First-principles data

formula & symmetry & system & functional & remark & result & lab value \\
\hline
CaF2-type cobalt disilicide & - & -3% biaxial strain parallel to (001) & AM05 & - & lowest zone-center optical phonon frequency (negative if imaginary) 327.4 cm⁻¹ & - \\
ordered HgSe$_{0.4}$Te$_{0.6}$ & C2 & -3% biaxial strain parallel to (001) & GGA-PBE & - & V/N 33 Å3/atom & - \\
bismuth oxide fluoride & R$\bar{3}$m & - & GGA-PBEsol & - & V/N 15 Å3/atom & BiOF (P4/nmm): volume 14.57 Å³/atom (diffraction) \\
InNa$_3$O$_2$ & Pmmm & - & SevenNet-0 (machine-learned potential) & - & Debye characteristic temperature from elastic data 302.5 K & - \\
GdLaRu$_4$Si$_4$ & Cmmm & +1% biaxial strain in (010), no Poisson relaxation & GGA-PBEsol & - & average nearest-neighbor distance ⟨d$_{NN}$⟩ 2.545 Å; shortest Ru–neighbor distance in the first coordination shell 2.376 Å; maximum first-shell bond length around ruthenium 2.386 Å & - \\
rhombohedral lanthanum gallate & R$\bar{3}$c & - & GGA-PBEsol & - & cell length a 5.526 Å; unit cell dimension c 13.27 Å; calculated density 7.283 g/cm3; average nearest-neighbor distance ⟨d$_{NN}$⟩ 2.060 Å; shortest distance between gallium and a neighbouring atom 1.975 Å & a = 5.543, c = 13.433 Å (diffraction); LaGaO3 (perovskite, Pnma): density 7.208 g/cm³ (from unit-cell volume) \\
Ru$_2$CoPd & P4/mmm & - & GGA-PBE & - & electronic density of states near the Fermi level (within about 0.2 eV) 1.371 states/eV per atom; average electron speed at the Fermi level 3.270 10⁵ m/s; near-E$_F$ spin polarization -5.05 %; maximum local spin moment 1.103 μB & - \\
Nb$_2$WVO$_8$ & C2/m & -0.8% biaxial strain parallel to (100) & MACE-MPA-0 (machine-learned potential) & not the ground state; doubtful: it relaxed to a cell whose proportions differ from the given one's by over 8% & V/N 12 Å3/atom & - \\
ordered BaHf$_{0.5}$Ti$_{0.5}$O$_3$ & Fm$\bar{3}$m & - & GGA-PBE & - & formation energy from the elements -3.2 eV atom⁻¹ & - \\
TaWS4 & - & sheet, +1.5% uniaxial strain along a shortest lattice vector & GGA-PBE & - & in-plane strain perpendicular to the loading direction -0.386 % & - \\
antifluorite magnesium stannide & Fm$\bar{3}$m & - & r²SCAN+D3(BJ) & - & modulus of rigidity (Hill average) 36.26 GPa; Hill Young's modulus E$_H$ 87.06 GPa; C11 90.20 GPa; C12 27.61 GPa; C44 40.00 GPa & shear modulus 34.2 GPa (Voigt average from measured stiffnesses), C11 82.4 GPa (sound velocities), C12 20.8 GPa (sound velocities), C44 36.6 GPa (300 K) \\
TaW$_2$MoSe$_8$ & Pmm2 & +1% biaxial strain parallel to (010) & PBE+D3(BJ) & - & V/N 20 Å3/atom & - \\
Mg$_5$LaY$_4$ & P4/mmm & - & optB88-vdW & - & electronic density of states near the Fermi level (within about 0.2 eV) 1.219 states/eV per atom & - \\
LiMnAs & P4/nmm & -0.5% biaxial strain parallel to (001) & rSCAN & - & V/N 18 Å3/atom & unstrained LiMnAs (P4/nmm): volume 18.72 Å³/atom (diffraction) \\
SnSb2Te4 & - & sheet, +1.2% biaxial strain in its plane & GGA-PBE & without LO-TO splitting & highest phonon wavenumber at q = 0 (without LO–TO splitting) 158 cm⁻¹ & - \\
Ba$_3$Al$_2$TiO$_8$ & Cm & -0.5% biaxial strain parallel to (001) & WC & - & calculated E$_{gap}$ 2.3 eV & - \\